Simulation summary

At the GGA-PBEsol level, KBaBiI6 [No. 149] shows a formation energy of -1.30 eV/atom.
At the WC level, NbH [Cccm] shows a calculated band gap of 0.00 eV.
At the MACE-MPA-0 (machine-learned potential) level, Cu2AgSbTe4 [No. 12] shows a formation energy of -0.02 eV/atom.
According to DFT-LDA, Sn2Se3 (tin sesquiselenide) [No. 166] has a lowest optical phonon at the zone centre (negative if imaginary) of 54.16 cm⁻¹.
According to PET-MAD-S 1.6+D3(BJ) (machine-learned potential), Bi3SbSe3Te3 [No. 160] (remark: without LO-TO splitting) has a highest zone-center phonon of 184 cm-1.
At the mBEEF level, Nb5VMo2 [No. 5] (-4.5% strain applied along the [100] axis) shows a volume of 16.3 Å³/atom.
According to HSE06 hybrid DFT, Mg3Cd3Se2Te4 [No. 156] ((0001)-plane biaxial strain: +1%) has a calculated band gap of 1.78 eV.
According to r2SCAN meta-GGA, CaRuO4 [No. 88] ((001)-plane biaxial strain: +0.5%) has a calculated band gap of 0.75 eV.
At the Stillinger-Weber (force field) level, Hg2STe [P-4m2] (+2% biaxial strain in the (001) plane) shows an energy relative to the unstrained cell of 3.680 meV/atom and a mean in-plane stress, positive in tension of 1.034 GPa.
At the PET-OMat-S (machine-learned potential) level, spinel zirconium(IV) nitride shows a volume of 13.7 Å³/atom. When Zr3N4 (I-43d) is measured, the volume is 10.94 Å³/atom (diffraction).
According to GGA-PBEsol, K5AuO2Te [No. 123] has a lowest optical phonon at the zone centre (negative if imaginary) of 59.10 cm⁻¹, a mean electronic relative permittivity of 3.400 and a long-wavelength refractive index (mean over directions) of 1.844.
According to GGA-PBEsol, SrScAs [No. 129] (remark: doubtful) has a resistivity from phonons at 300 K (in the basal plane) of 66.26 μΩ cm, a resistivity from phonons at 300 K (along c) of 59.64 μΩ cm, an electron-phonon coupling constant λ of 0.218 and an electrons' mean free path at 300 K of 7.056 nm.
According to DFT-LDA, SrTa2O6 (strontium metatantalate) [No. 12] has a formation energy of -3.33 eV/atom.
At the GGA-PBEsol level, K2SnTeO6 [No. 146] shows a bulk modulus of 68 GPa.
According to r2SCAN meta-GGA, Co5Pd [No. 164] (pressurized to 15 GPa) has a density of states within about 0.2 eV of the Fermi level of 0.766 states/eV per atom, a spin polarisation near the Fermi level of -63.42 % and a largest spin moment on one atom of 1.961 μB.
At the r²SCAN+rVV10 level, AuTlBr4 [C2/m] shows a volume of 32.4 Å³/atom.
According to GGA-PBEsol, BaCaF4 [Cmcm] has an electron effective mass of 0.63 m_e.
According to PET-OMAD-S (machine-learned potential), K5AuCl4 [No. 12] has a shear modulus (Hill average) of 8.29 GPa, a Young's modulus (Hill average) of 21.09 GPa, a Poisson's ratio (Hill average) of 0.272, a longitudinal speed of sound in a polycrystal of 3.073 km/s, a transverse speed of sound in a polycrystal of 1.720 km/s and an elastic Debye temperature of 180.2 K.
According to r2SCAN meta-GGA, SiRu2O6 [P-31m] has a density of states within about 0.2 eV of the Fermi level of 0.371 states/eV per atom, a spin polarisation near the Fermi level of 88.97 % and a largest spin moment on one atom of 0.727 μB.
At the r²SCAN+rVV10 level, LiAgHgSiSe3Te [P1] shows a calculated band gap of 0.75 eV.
According to r2SCAN meta-GGA, Ca3Cd2Al [No. 123] has a formation energy of -0.32 eV/atom.
According to HSE06 hybrid DFT, NbMoN [No. 129] has a lowest optical phonon at the zone centre (negative if imaginary) of 146.7 cm⁻¹.
According to HSE06 hybrid DFT, LiNaHgF6 [P312] has a density of states within about 0.2 eV of the Fermi level of 0.809 states/eV per atom.
At the GGA-PBEsol level, Y2LuAlS6 [R3] shows a volume of 22.0 Å³/atom.
At the MACE-MPA-0+D3(BJ) (machine-learned potential) level, Hf2N2Te [No. 71] (remark: without LO-TO splitting) shows a highest zone-center phonon of 581 cm-1.
At the GGA-PBEsol level, MgAu2Al [P4/mmm] shows a density of states within about 0.2 eV of the Fermi level of 0.266 states/eV per atom, a mean Fermi velocity of 11.05 10⁵ m/s, a shear modulus (Hill average) of 33.38 GPa, a Young's modulus (Hill average) of 90.95 GPa, an elastic constant C11 of 133.8 GPa and an elastic constant C12 of 104.5 GPa.
According to PET-MAD-S 1.6+D3(BJ) (machine-learned potential), LiCuInAlTe4 [I-4] has an elastic Debye temperature of 193.6 K.
According to GGA-PBEsol, Sc5Y3N8 [P4mm] has a shear modulus (Hill average) of 137.4 GPa, a Young's modulus (Hill average) of 330.0 GPa, an elastic constant C11 of 375.1 GPa, an elastic constant C12 of 94.61 GPa, an elastic constant C13 of 97.71 GPa and an elastic constant C33 of 327.5 GPa.
According to GGA-PBEsol, Pd7Li [No. 225] has a lowest optical phonon at the zone centre (negative if imaginary) of 97.52 cm⁻¹.
According to HSE06 hybrid DFT, AgSn3 [No. 166] (remark: without LO-TO splitting) has a highest zone-center phonon of 129 cm-1.
At the HSE06+BSE level, SrSF6 [No. 5] (at the lattice parameters of BaSF6) shows a binding energy of the lowest direct exciton of 2.660 eV, an energy of the lowest bright exciton of 3.921 eV and a refractive index at 589 nm with excitons of 1.625.
According to GGA-PBEsol, Ag4Au2TaNbSe4S4 [No. 25] has a volume of 26.7 Å³/atom.